Calculated properties

trigonal S2Th in No. 164 by HSE06+D3 → V/N 28 Å^3/atom; vs experimental value: S2Th (Pnma): volume 22.29 Å³/atom (diffraction)
Y2N in R-3m by rev-vdW-DF2 → V/N 21 Å^3/atom
cubic Cu3TaTe4 in No. 215 by DFT-HSE06 → V/N 27 Å^3/atom
monoclinic BiCuO2 in No. 15 by r²SCAN+U → V/N 18 Å^3/atom
trigonal Cu2LiP3S3Si3 in No. 157 by DFT-r2SCAN → V/N 18 Å^3/atom
cubic BeIr in No. 221 by DFT-r2SCAN → V/N 11 Å^3/atom
RaZrS3 in Pnma by r²SCAN+rVV10 → V/N 26 Å^3/atom
tetragonal PtSe in No. 84 by DFT-r2SCAN → V/N 20 Å^3/atom
trigonal Al2S2Se in No. 156 by r²SCAN+rVV10 → V/N 21 Å^3/atom
orthorhombic B6Be12Si in No. 25 by DFT-r2SCAN → V/N 8 Å^3/atom
Na3V5O14 in P-1 by r²SCAN+rVV10 → V/N 12 Å^3/atom
orthorhombic ScTe6Y in No. 59 by r²SCAN+rVV10 → V/N 29 Å^3/atom
monoclinic Ca2Sc4Se5Si in No. 10 by DFT-r2SCAN → V/N 22 Å^3/atom
cubic PPtSb in No. 198 by r²SCANh → V/N 19 Å^3/atom
CdSb2O4 in P21/m by r²SCAN+rVV10 → V/N 16 Å^3/atom
triclinic F24Ge4Hg9Y2 in No. 2 by r²SCAN+D4 → V/N 16 Å^3/atom
orthorhombic AuBiInPt in No. 25 by DFT-r2SCAN → V/N 23 Å^3/atom
rhombohedral AuBe4Cu3 in No. 146 by DFT-r2SCAN → V/N 11 Å^3/atom
orthorhombic CdO6V2 in No. 64 by r²SCAN+D4 → V/N 14 Å^3/atom; vs experimental value: CdO6V2 (C2/m): volume 12.01 Å³/atom (diffraction)
monoclinic Al2GaOsReSi in No. 5 by HSEsol → V/N 13 Å^3/atom
tetragonal GeSbSc in No. 129 by r²SCAN+rVV10 → V/N 21 Å^3/atom
orthorhombic Ag2BeTe2 in No. 43 by r²SCAN+rVV10 → V/N 24 Å^3/atom
tetragonal B2CPmPt2 in No. 139 by DFT-r2SCAN → V/N 13 Å^3/atom
rhombohedral LaMoO3 in No. 148 by r²SCAN+U → V/N 15 Å^3/atom
cubic C4MoTa3 in No. 221 by DFT-r2SCAN → V/N 11 Å^3/atom
cubic As4BeIn6Se4 in No. 216 by r²SCAN+rVV10 → V/N 27 Å^3/atom
rhombohedral Ta6Zn7 in No. 166 by DFT-r2SCAN → V/N 15 Å^3/atom
tetragonal GdO4V in No. 141 by DFT-HSE06 → V/N 14 Å^3/atom; vs experimental value: volume 13.63 Å³/atom (diffraction)
monoclinic Na2NiO4Pb in No. 10 by r²SCAN+U → V/N 12 Å^3/atom
monoclinic MgMoO4 in No. 12 by DFT-r2SCAN → V/N 19 Å^3/atom
tetragonal O4SeTe in No. 86 by HSE06+D3 → V/N 15 Å^3/atom; vs experimental value: O4SeTe (P1): volume 15.14 Å³/atom (diffraction)
triclinic O3Ti2 in No. 2 by r²SCAN+U → V/N 11 Å^3/atom; vs experimental value: O3Ti2 (R-3c): volume 10.53 Å³/atom (diffraction)